DFT results

Cd2HgZnTe4 (space group Pm), Bi_Hg defect, substituted fraction x = 1/4; r²SCAN; lattice constant a 7.567 Å; lattice constant b 4.564 Å; lattice constant c 7.955 Å; mean distance from the doped site to its 4 nearest neighbours 3.083 Å; change in volume per atom 2.415 %
Y3AlC3 (space group Pmma), Sn_Al defect, substituted fraction x = 1/4; r²SCAN; lattice constant a 7.088 Å; lattice constant b 3.581 Å; lattice constant c 10.00 Å; mean distance from the doped site to its nearest neighbour 2.230 Å; change in volume per atom 0.804 %
RbK2Bi (space group P-6m2), Ba_K defect (next to 3 Bi and 6 K), substituted fraction x = 1/12; r²SCAN; lattice constant a 6.227 Å; lattice constant c 11.36 Å; mean distance from the doped site to its 9 nearest neighbours 3.954 Å; change in volume per atom 0.863 %
zirconia (space group Pca2_1); HSE; lattice constant a 5.268 Å; lattice constant b 5.058 Å; lattice constant c 5.083 Å; density 6.043 g/cm³; mean distance to the nearest neighbour 2.063 Å; shortest distance between two atoms 2.034 Å [experiment: a = 5.26, b = 5.068, c = 5.077 Å (diffraction, on the paper's own axes); ZrO2 (phase not stated): density = 6.1 g/cm³ (ceramic, hot isostatically pressed)]
HfSiC2 (space group P-4m2), Sb_Si defect, substituted fraction x = 1/8; r²SCAN; lattice constant a 3.311 Å; lattice constant c 4.892 Å; mean distance from the doped site to its 4 nearest neighbours 2.194 Å; change in volume per atom 2.653 %
FePdNi6 (space group P-6m2); r²SCAN; lattice constant a 5.047 Å; lattice constant c 4.104 Å
NbV4Fe5 (space group P4/mmm); r²SCAN (remark: doubtful); lattice constant a 2.945 Å; lattice constant c 15.07 Å
Al3GaSb3As (space group R3m); r²SCAN; lattice constant a 8.554 Å; lattice constant c 10.48 Å